Calculated properties

| compound | space group | theory | remark | formation energy [eV/atom] | measured |
|---|---|---|---|---|---|
| TaNi2AlGe2 | I4mm | optB88-vdW | doubtful: it includes the strain energy of another functional's geometry | -0.09 | - |
| LaPdAs | No. 194 | PET-OMAD-S (machine-learned potential) | - | -1.29 | - |
| RaWF6 | No. 166 | hybrid DFT (HSE06) | doubtful: it includes the strain energy of another functional's geometry | -2.97 | - |
| BaSi | No. 62 | hybrid DFT (HSE06) | doubtful: it includes the strain energy of another functional's geometry | -0.46 | BaSi (Cmcm): formation enthalpy = -100 kJ/mol (give or take 0.03, by Knudsen effusion) |
| alpha-As2Te3 | - | DFT (LDA) | doubtful: it includes the strain energy of another functional's geometry | 0.00 | formation enthalpy = -9 kcal/mol (298 K) |
| SnSiGe2C4 | No. 24 | PET-OMat-S (machine-learned potential) | - | 0.35 | - |
| SrHfB2C2 | No. 164 | DFT (r2SCAN) | - | -0.20 | - |
| Ta3Te2Se4 | No. 8 | DFT (r2SCAN) | doubtful: it includes the strain energy of another functional's geometry | -0.74 | - |
| W3TaNb2Pt6 | No. 12 | DFT (r2SCAN) | - | -0.44 | - |
| Sc4TeSe3 | No. 221 | PET-OMat-S (machine-learned potential) | - | -1.42 | - |
| KTaO3 | No. 15 | DFT-PBEsol | - | -2.61 | KTaO3 (perovskite, Pm-3m): formation enthalpy = -1408 kJ/mol (powder, calorimetry) |
| Zr5SeO7 | No. 160 | BLYP | doubtful: it includes the strain energy of another functional's geometry | -2.84 | - |
| Sr2CaLaTe4 | No. 10 | DFT-PBEsol | - | -1.66 | - |
| Pt4Cu5 | I4/mmm | DFT-PBEsol | - | -0.11 | - |
| YbPd2 | No. 227 | r2SCAN-L | - | -0.86 | - |
| Sc3Pd2Cu | No. 164 | hybrid DFT (HSE06) | doubtful: it includes the strain energy of another functional's geometry | -0.80 | - |